First-principles data

[hybrid DFT (HSE06)] monoclinic Al2Ag2S3Te (#5), selenium atom occupying a sulfur lattice site (site 2 of 2), 16.7% Se: calculated maximum bandgap in the neighbourhood of the Fermi energy = 2.497 eV, calculated E_gap (HOMO-LUMO) = 2.497 eV
[DFT-PBEsol] monoclinic HNiOCl (#8), gold atom occupying a nickel lattice site, 1 in 9: calculated maximum bandgap in the neighbourhood of the Fermi energy = 0.358 eV
[HSE06+D3(BJ)] trigonal Ga8Te3Se5 (#156), phosphorus atom occupying a selenium lattice site (site 5 of 5), 6.67% P: calculated maximum bandgap in the neighbourhood of the Fermi energy = 0.376 eV, calculated E_gap (HOMO-LUMO) = 0.000 eV
[r2SCAN+rVV10] MgZn2S3 (I-4m2): calculated maximum bandgap in the neighbourhood of the Fermi energy = 3.001 eV, calculated E_gap (HOMO-LUMO) = 3.001 eV
[hybrid DFT (HSE06)] tetragonal SnGe2SiSe8 (#81), bismuth atom occupying a selenium lattice site (next to 1 Ge and 1 Si), 1 in 16: calculated maximum bandgap in the neighbourhood of the Fermi energy = 1.087 eV, calculated E_gap (HOMO-LUMO) = 0.000 eV
[DFT (r2SCAN)] wolframite-type WMgO4 (#13), cadmium atom occupying a tungsten lattice site, 1 in 4: calculated maximum bandgap in the neighbourhood of the Fermi energy = 2.413 eV, calculated E_gap (HOMO-LUMO) = 0.349 eV [expt.: undoped WMgO4 (wolframite, P2/c): band gap = 4.06 eV (direct, optical absorption)]
[DFT (r2SCAN)] triclinic TiMgO3 (#2), neutral oxygen vacancy (next to 2 Mg and 2 Ti), 30-atom cell: calculated maximum bandgap in the neighbourhood of the Fermi energy = 2.821 eV, calculated E_gap (HOMO-LUMO) = 1.217 eV [expt.: undoped TiMgO3 (geikielite, R-3): band gap = 3.7 eV]
[r2SCAN0] cubic BeTe (#216), tin atom occupying a tellurium lattice site, 1 in 27 (remark: doubtful: the k-mesh, or the interpolation on it, may be too coarse): calculated maximum bandgap in the neighbourhood of the Fermi energy = 1.073 eV, calculated E_gap (HOMO-LUMO) = 1.073 eV [expt.: undoped BeTe (F-43m): band gap = 2.8 eV]
[DFT-PBEsol] trigonal GeBi4Te7 (#164), yttrium atom occupying a bismuth lattice site (site 2 of 2), 1 in 16: calculated maximum bandgap in the neighbourhood of the Fermi energy = 0.716 eV, calculated E_gap (HOMO-LUMO) = 0.716 eV [expt.: undoped GeBi4Te7 (P-3m1): band gap = 0.21 eV (electrical resistivity)]
[HISS] orthorhombic Cu2K3O4 (#63), neutral potassium vacancy (6-fold site), 36-atom cell (remark: doubtful): calculated maximum bandgap in the neighbourhood of the Fermi energy = 2.404 eV
[rMS-RPBEl] trigonal SiC (#156), beryllium atom occupying a silicon lattice site (site 1 of 5), 5% Be: calculated maximum bandgap in the neighbourhood of the Fermi energy = 1.647 eV, calculated E_gap (HOMO-LUMO) = 0.000 eV [expt.: undoped SiC (α (wurtzite), P63mc): band gap = 3.3 eV (indirect)]
[DFT (LDA)] ZnSe, tellurium atom occupying a selenium lattice site, 1 in 16: calculated maximum bandgap in the neighbourhood of the Fermi energy = 0.997 eV, calculated E_gap (HOMO-LUMO) = 0.997 eV [expt.: undoped ZnSe (F-43m): band gap = 2.58 eV (298 K)]
[DFT (r2SCAN)] rhombohedral Ga2Mg3O6 (#160): calculated maximum bandgap in the neighbourhood of the Fermi energy = 3.256 eV, calculated E_gap (HOMO-LUMO) = 3.256 eV
[hybrid DFT (HSE06)] rhombohedral Rb4SSe (#166), barium atom occupying a rubidium lattice site (10-fold site), 1 in 16 (remark: doubtful: the k-mesh, or the interpolation on it, may be too coarse): calculated maximum bandgap in the neighbourhood of the Fermi energy = 2.121 eV
[r2SCAN+rVV10] triclinic CrCaP2O7 (#2) (remark: not the ground state): calculated maximum bandgap in the neighbourhood of the Fermi energy = 1.698 eV, calculated E_gap (HOMO-LUMO) = 1.698 eV
[hybrid DFT (HSE06)] monoclinic CrCuSrS3 (#11): calculated maximum bandgap in the neighbourhood of the Fermi energy = 1.354 eV, calculated E_gap (HOMO-LUMO) = 1.354 eV, maximum spin magnetic moment on a single atom = 2.987 μ_B
[hybrid DFT (HSE06)] rhombohedral Ga6InP7 (#146): calculated maximum bandgap in the neighbourhood of the Fermi energy = 2.326 eV, calculated E_gap (HOMO-LUMO) = 2.326 eV
[r2SCAN+D3(BJ)] trigonal Hf4S5Se3 (#156), neutral sulfur vacancy (site 1 of 5), 36-atom cell (remark: doubtful): calculated maximum bandgap in the neighbourhood of the Fermi energy = 0.682 eV
[hybrid DFT (HSE06)] orthorhombic In7NP3As3 (#44): calculated maximum bandgap in the neighbourhood of the Fermi energy = 0.449 eV, calculated E_gap (HOMO-LUMO) = 0.449 eV
[HSE12s] monoclinic Zn3Cd2S2Te3 (#8), gallium atom occupying a cadmium lattice site (next to 4 Te), 1 in 6: calculated maximum bandgap in the neighbourhood of the Fermi energy = 1.028 eV, calculated E_gap (HOMO-LUMO) = 0.000 eV
[vdW-DF-C09] monoclinic SiS2 (#14), platinum atom occupying a silicon lattice site, 1 in 12: calculated maximum bandgap in the neighbourhood of the Fermi energy = 1.365 eV, calculated E_gap (HOMO-LUMO) = 0.736 eV
[hybrid DFT (HSE06)] orthorhombic Cd2Mg2S3Se (#65), neutral sulfur vacancy (next to 4 Cd and 2 Mg), 32-atom cell: calculated maximum bandgap in the neighbourhood of the Fermi energy = 1.076 eV, calculated E_gap (HOMO-LUMO) = 1.076 eV
[DFT (r2SCAN)] Rb3KAu2Sb2 (Pm), neutral K vacancy, 32-atom cell (remark: doubtful: the moment doesn't fit the electron count, so bands are partly filled on this k-mesh): calculated maximum bandgap in the neighbourhood of the Fermi energy = 1.304 eV, calculated E_gap (HOMO-LUMO) = 0.000 eV
[HISS] orthorhombic Zr3Ge2SiN8 (#44), neutral silicon self-interstitial, 28-atom cell (remark: doubtful: the cells may differ in a second way, such as a distortion that only some of them made, so their differences needn't come from the stated change): calculated maximum bandgap in the neighbourhood of the Fermi energy = 1.724 eV, calculated E_gap (HOMO-LUMO) = 1.724 eV
[DFT-PBEsol] tetragonal Mg2SiTe4 (#121), arsenic atom occupying a tellurium lattice site, 1 in 20 (remark: doubtful): calculated maximum bandgap in the neighbourhood of the Fermi energy = 0.963 eV
[r2SCAN+rVV10] monoclinic Sn3Pb4S6Se (#8), cadmium atom occupying a lead lattice site (site 1 of 4), 1 in 12: calculated maximum bandgap in the neighbourhood of the Fermi energy = 0.412 eV, calculated E_gap (HOMO-LUMO) = 0.412 eV
[GW (G0W0 from r2SCAN)] SnH2F2 (P21), In substituting for Sn, 1 in 6 (remark: doubtful): calculated maximum bandgap in the neighbourhood of the Fermi energy = 2.921 eV
[hybrid DFT (HSE06)] pinchite (Hg5O4Cl2), neutral mercury vacancy (site 3 of 3), 44-atom cell: calculated maximum bandgap in the neighbourhood of the Fermi energy = 0.805 eV, calculated E_gap (HOMO-LUMO) = 0.397 eV, total magnetic moment per cell = 2 μ_B, maximum spin magnetic moment on a single atom = 0.582 μ_B
[hybrid DFT (HSE06)] GeSi11 (R3): calculated maximum bandgap in the neighbourhood of the Fermi energy = 0.947 eV, calculated E_gap (HOMO-LUMO) = 0.947 eV
[HISS] CaMoO4 (C2/c), Ge substituting for Mo, 1 in 4 (remark: doubtful): calculated maximum bandgap in the neighbourhood of the Fermi energy = 3.145 eV [expt.: undoped CaMoO4 (tetragonal scheelite, I41/a): band gap = 4.5 eV (single crystal, optical absorption)]
[r2SCAN+D3(BJ)-ATM] wurtzite-stannite SnHgAg2S4: calculated maximum bandgap in the neighbourhood of the Fermi energy = 0.374 eV, calculated E_gap (HOMO-LUMO) = 0.374 eV [expt.: band gap = 1.32 eV (wurtzite-stannite)]
[r2SCAN+rVV10] monoclinic Ga2In2P3As (#6): calculated maximum bandgap in the neighbourhood of the Fermi energy = 0.836 eV, calculated E_gap (HOMO-LUMO) = 0.836 eV